DFT results

Task: estimate the PBE0 result for vacancy-ordered double perovskite Cs2PtCl6.
Answer: calculated smallest direct gap 4.223 eV
Measurements on it find an optical gap of 2.16 eV (powder).

Q: What does rev-vdW-DF2 give for ZnGeO2 [P4/nmm]?
A: The volume is 14 Å³ per atom.

Q: What does DFT-PBEsol give for LiNiO2 [C2/m] ((100)-plane biaxial strain: +4.5%, cell clamped out of plane) (remark: doubtful)?
A: The density of states within about 0.2 eV of the Fermi level is 0.434 states/eV per atom.

Task: estimate the MACE-MPA-0 (machine-learned potential) result for CdSnSi2O7 [C2].
Answer: shear modulus (Hill average) 60.35 GPa and Young's modulus (Hill average) 159.1 GPa

Task: estimate the DFT (LDA) result for FeNiGe2O6 [R-3] (remark: not the ground state).
Answer: density of states within about 0.2 eV of the Fermi level 1.047 states/eV per atom, spin polarisation near the Fermi level -18.13 % and largest spin moment on one atom 3.389 μB

Q: What does DFT-PBEsol give for Mg2GeSiO6 [R3] (R3 order with 12% unlike pairs)?
A: The mean electron mass is 0.33 electron masses.

Q: What does DFT-PBEsol give for NbNBr [Pmn21]?
A: The energy of formation is -0.9 eV per atom.

Task: estimate the PET-OMAD-S (machine-learned potential) result for GaAl2As2Sb [P3m1] (remark: without LO-TO splitting).
Answer: top optical phonon 354 cm⁻¹

Task: estimate the DFT-r2SCAN result for hexagonal Co2Ge [P6_3/mmc].
Answer: density 9.441 g/cm³, mean distance to the nearest neighbour 2.347 Å, lattice constant a 3.957 Å, lattice constant c 4.942 Å and mean distance from the Co site to its first shell of neighbours 2.539 Å
Measurements on it find a density of 8.91 g/cm³ (hexagonal, theoretical) and a = 3.917, c = 5.045 Å (NiAs type).

Q: What does DFT-PBE give for β-Ga2O3 [C2/m] (remark: doubtful: it includes the strain energy of another functional's geometry)?
A: The energy of formation is -1.8 eV per atom.
In experiments on it, the formation enthalpy is -1080 kJ/mol (298 K).

Task: estimate the DFT-PBEsol result for Cs2NiO2 [I4/mmm] (-0.8% biaxial strain in the (001) plane).
Answer: lattice constant a 4.318 Å, lattice constant c 13.47 Å, density 4.715 g/cm³, mean distance to the nearest neighbour 2.228 Å, shortest distance from Cs to its first shell of neighbours 3.046 Å and longest distance from Cs to its first shell of neighbours 3.070 Å
Measurements on unstrained Cs2NiO2 (I4/mmm) find a = 4.407, c = 13.561 Å (298 K, powder X-ray diffraction).

Q: What does DFT-PBE give for Ge2STe [Pm] (+1.6% equibiaxial strain in (100))?
A: The calculated smallest direct gap is 0.513 eV.

Q: What does WC give for NaLiS2 [P6_3/mmc]?
A: The volume is 19 Å³ per atom.

Task: estimate the LAK result for Ta2CrN3 [P-6m2] (under an applied pressure of 4 GPa).
Answer: density of states within about 0.2 eV of the Fermi level 0.462 states/eV per atom

Task: estimate the SCAN result for In2Ga3AlP6 [Cm].
Answer: hole mass (harmonic mean over directions) 0.287 m_e

Q: What does MACE-MPA-0 (machine-learned potential) give for TaNbO5 [Pm] (ε_[100] = -2.25%, uniaxial) (remark: doubtful)?
A: The energy relative to the unstrained cell is 4.058 meV/atom and the uniaxial stress, positive in tension is -3.977 GPa.

Task: estimate the PBE+D3(BJ) result for GeSi4C7 [P-6] (remark: doubtful: the gap is so narrow that the bands may be inverted).
Answer: mean electron mass 0.06 electron masses

Q: What does DFT-PBEsol give for LN-type ZnSnO3 (+2% [11-20] uniaxial strain, lateral dimensions fixed)?
A: The hole mass (harmonic mean over directions) is 2.434 m_e and the uniaxial stress, positive in tension is 6.000 GPa.

Task: estimate the EAM (force field) result for PtNi2Cu4 [R3m].
Answer: elastic constant C44 47.54 GPa

Q: What does DFT (LDA) give for anatase TiO2 [I4_1/amd] (ε_[001] = +2%, uniaxial)?
A: The lowest optical phonon at the zone centre (negative if imaginary) is 160.0 cm⁻¹.

Q: What does DFT-PBE give for murdochite-type Mg6MnO8 (remark: doubtful)?
A: The net moment is 0.2 μB per atom.

Task: estimate the DFT-HSE06 result for Pb2SO5 [C2/m] (-3% uniaxial strain along [010]).
Answer: calculated band gap 4.3 eV

Q: What does PET-MAD-S 1.6 (machine-learned potential) give for a 2D sheet of MoS2 (biaxially strained in plane by +3%) (remark: without LO-TO splitting)?
A: The top optical phonon is 421 cm⁻¹.

Q: What does DFT-PBE give for a sheet of MoReSe4 (+2.25% uniaxial strain along a shortest lattice vector)?
A: The transverse strain in the plane is -0.402 %.

Task: estimate the PET-OMat-S (machine-learned potential) result for Ge5C3 [P3m1].
Answer: lowest optical phonon at the zone centre (negative if imaginary) 56.07 cm⁻¹

Task: estimate the DFT-PBE result for CuGa2 [Amm2] (under an applied pressure of 1.5 GPa) (remark: doubtful).
Answer: density of states within about 0.2 eV of the Fermi level 0.321 states/eV per atom

Task: estimate the PET-OMAD-S (machine-learned potential) result for Zr3Nb2Al3 [P6_3/mcm].
Answer: bulk modulus 111 GPa

Task: estimate the DFT-PBEsol result for Sr2HfTiO6 [C2/m].
Answer: mean electron mass 0.72 electron masses

Q: What does SevenNet-l3i5+D3(BJ) (machine-learned potential) give for HfSnS4 [P2/m] ((100)-plane biaxial strain: +3%, cell clamped out of plane)?
A: The energy relative to the unstrained cell is 17.95 meV/atom and the mean in-plane stress, positive in tension is 4.021 GPa.

Q: What does PBE+D3(BJ) give for Nb2O5 [P2_1/m]?
A: The density is 4.923 g/cm³, the mean distance to the nearest neighbour is 1.844 Å, the lattice constant a is 6.687 Å, the lattice constant b is 3.806 Å, the lattice constant c is 7.046 Å and the β of the conventional cell is 90.04 °.
In the lab, Nb2O5 (phase not stated) shows a density of 4.55 g/cm³.

Q: What does WC give for Ga3AlN4 [P3m1]?
A: The calculated smallest direct gap is 2.392 eV.
In experiments on Ga3AlN4 (alloy, P63mc), the band gap is 3.95 eV (film, 106 nm, 300 K, spectroscopic ellipsometry).

Task: estimate the revTPSS result for rocksalt HfN.
Answer: density of states within about 0.2 eV of the Fermi level 0.302 states/eV per atom and mean Fermi velocity 10.98 10⁵ m/s